1. GeHgSe (space group Pmn21, no. 31), (100) surface, 9.7 Å film: HSE06 hybrid DFT CBM depth below vacuum 4.1 eV
2. AlCuPd2 (space group I4/mmm, no. 139), (100) surface, 8.0 Å film: vdW-DF2 (remark: doubtful: it includes the strain energy of another functional's geometry) γ_surf 1.1 J/m2
3. AgBaTe3Y (space group Cmcm, no. 63), point defect Sb(Te) (3-fold site), 1 in 18: r2SCAN+D3(BJ)+SOC (remark: doubtful: it includes the strain energy of another functional's geometry) ΔE_sub 1.9 eV
4. HfSiW (space group Pnma, no. 62), point defect Li(W), 1 in 8: DFT (PBEsol) ΔE_sub 0.8 eV
5. S3Se2Zn5 (space group Imm2, no. 44), (100) surface, 7.7 Å film: r2SCAN meta-GGA calculated band gap 2.8 eV
6. Pb2SeTe (space group R3m, no. 160), point defect Sb(Se), 1 in 7: HSE06 hybrid DFT calculated widest band gap in the vicinity of the Fermi level 0.979 eV, calculated gap between the highest occupied and lowest unoccupied levels 0.000 eV; vs experiment: undoped PbSe0.5Te0.5 (alloy, Fm-3m): band gap = 0.3 eV (300 K, optical gap)
7. AgAuGe2La (space group I-4m2, no. 119), (100) surface, 4.4 Å film: r2SCAN+SOC D(E) averaged from about 0.2 eV below to about 0.2 eV above EF 0.356 states/eV per atom
8. perovskite CaFeO3 (space group Pnma, no. 62), (100) surface, 7.9 Å film: DFT (PBEsol) calculated band gap 0.0 eV